Formula; Space group; System; Theory; Remark; Bulk elastic modulus [GPa]; measured
Sr2ScTaO6; P4/mmm; -; SevenNet-0 (machine-learned potential); -; 150; -
CdMnSeTe; Cm; -; SevenNet-l3i5 (machine-learned potential); -; 42; -
RuCoNiAl6; P-3m1; P-3m1 order with 33% unlike pairs; PET-OMat-S (machine-learned potential); -; 115; -
Al2TeSe; R3m; -; PBE+D3(BJ); -; 28; -
CaPtZnGa; R3m; -; PET-OMAD-S (machine-learned potential); -; 64; -
Co2NI; P3m1; -; MACE-MPA-0 (machine-learned potential); -; 51; -
B1 cesium chloride; -; -; PBE; -; 12; CsCl (Pm-3m): bulk modulus 17.1 GPa (isothermal, static compression)
delta-vanadium mononitride; -; lattice fixed to that of TiN; revPBE; doubtful: the cell's symmetry or starting geometry may have kept it from a lower structure; 196; VN (Fm-3m): bulk modulus 267.7 GPa (film, from elastic constants measured by line-focus acoustic microscopy)
AlCl3; R-3c; -; AM05; -; 36; -
HfNb2Si6; C222; -; PET-OMAD-S (machine-learned potential); -; 153; -
Ga4TeSe2S; P3m1; -; PET-OMat-S+D3(BJ) (machine-learned potential); -; 30; -
Mg2ZrTiO6; P4/mmm; -; rigid-ion Morse (force field); -; 176; -
ThIrPb; P-62m; -; PET-OMat-S (machine-learned potential); -; 122; -
cubic perovskite yttrium orthoaluminate; Pm-3m; -; PBEsol; -; 216; YAlO3 (Pnma): bulk modulus 192 GPa (isothermal equation of state from diffraction to 8.8 GPa)
PdTe2 (palladium ditelluride); Pa-3; -; rVV10; -; 70; PdTe2 (trigonal layered CdI2-type, P-3m1): bulk modulus 62.9 GPa (powder, 300 K, high-pressure XRD)
LuInN2; P4/mmm; -; PET-OMAD-S (machine-learned potential); -; 133; -